Computed values

formula  space group  experiment  method  remark  volume [Å³ per atom]
monoclinic Sn<sub>2</sub>ZrHf<sub>3</sub>S<sub>4</sub>Se<sub>8</sub>  Cm  -  r2SCAN+D3(BJ)  -  24
La2Ni2O5  C2/c  -  MACE-MPA-0 (machine-learned potential)  -  13
tetragonal UGeO<sub>4</sub>  I4<sub>1</sub>/a  volume 12.09 Å³/atom (diffraction)  MACE-MPA-0 (machine-learned potential)  -  12
cubic Pt<sub>3</sub>IrHf<sub>12</sub>  Fm-3  -  DFT (PBEsol)  -  19
tetragonal AlNi<sub>5</sub>Se<sub>2</sub>  I4/mmm  -  r2SCAN+D3(BJ)  -  14
tetragonal Mn<sub>6</sub>SiGeC<sub>2</sub>  I-42m  -  DFT (r2SCAN)  doubtful  12
monoclinic Sn<sub>5</sub>Pd<sub>2</sub>La<sub>4</sub>  C2/m  -  DFT (PBEsol)  -  26
cubic GaK<sub>3</sub>H<sub>6</sub>  Fm-3m  -  PET-OMAD-S (machine-learned potential)  -  15
orthorhombic Ag<sub>4</sub>Pd<sub>10</sub>NbTa  Cmmm  -  MACE-MPA-0 (machine-learned potential)  -  16
orthorhombic Zn<sub>2</sub>Ti<sub>3</sub>Hf<sub>5</sub>  Amm2  -  DFT (r2SCAN)  -  19
tetragonal CdZnLi<sub>2</sub>As<sub>2</sub>  P-4m2  -  HSEsol  -  18
orthorhombic CuPd<sub>4</sub>  Fmmm  -  hybrid DFT (HSE06)  -  14